Simulation summary

WVO4 (P21/c), no spin / PBE / lattice parameter a 5.543 Å / unit-cell edge length b 4.810 Å / unit-cell parameter c 5.560 Å / theoretical density 7.745 g/cc / avg. NN distance rNN 1.968 Å
Ag2PdSn (Pm) / MACE-MPA-0 (machine-learned potential) / wavenumber of the lowest-lying optical phonon at the Brillouin zone centre (negative if imaginary) 44.36 1/cm
HfZrN2 (P-6m2), -0.5% uniaxial strain parallel to [1-100] / PET-OMAD-S (machine-learned potential) / elastic strain energy 0.329 meV/atom / uniaxial stress σ (positive in tension) -1.889 GPa
HfW3C2 (P6_3/mmc), -2% equibiaxial strain in (0001) / PBEsol / relative change in the (0001) interplanar spacing 1.902 %
hcp Ni, FM / PBE / DOS within ~0.4 eV of EF 1.638 states/eV per atom / electron spin polarization in an energy window around EF -71.09 % / highest spin moment of any atom 0.690 Bohr magnetons; vs experiment: Ni (Fm-3m): ordered moment = 0.62 μB (for Ni, neutron scattering)
3R-MoS2 (R3m), +1% equibiaxial strain in (0001) / PBE / hole effective mass mh* harmonically averaged over directions 0.633 m_e; vs experiment: unstrained MoS2 (2H, P63/mmc): hole mass = 0.8 m_e (in the basal plane, 20 K, ARPES)
PbGeI4 (C2/m) / PBE / computed Eg 1.10 eV
rutile VO2 / SevenNet-l3i5 (machine-learned potential) (remark: doubtful: it relaxed to a cell whose proportions differ from the given one's by over 8%) / atomic volume 10.3 Å³ per atom; vs experiment: volume = 9.77 Å³/atom (diffraction)
ZrSi2O6 (C222) / HSE06@PBE / computed Eg 6.79 eV
Mg (Fm-3m) / PET-OMat-S (machine-learned potential) / Debye temperature from elastic constants 307.0 K; vs experiment: Mg (P63/mmc): Debye temperature = 406 K (calorimetric, low-temperature limit, low-temperature calorimetry)
RuCoTiSi6 (I4mm) / PBE / atomic volume 14.9 Å³ per atom
ZnFeSe2 (P-4m2), +2% uniaxial strain parallel to [001] / rev-vdW-DF2 / computed Eg 0.00 eV